Benchmark for C6H9N3S3 (P63/m)

Volume
- calculated, r2SCAN+rVV10: 10.48 Å³/atom
- experiment: 11.34 Å³/atom (293 K, diffraction)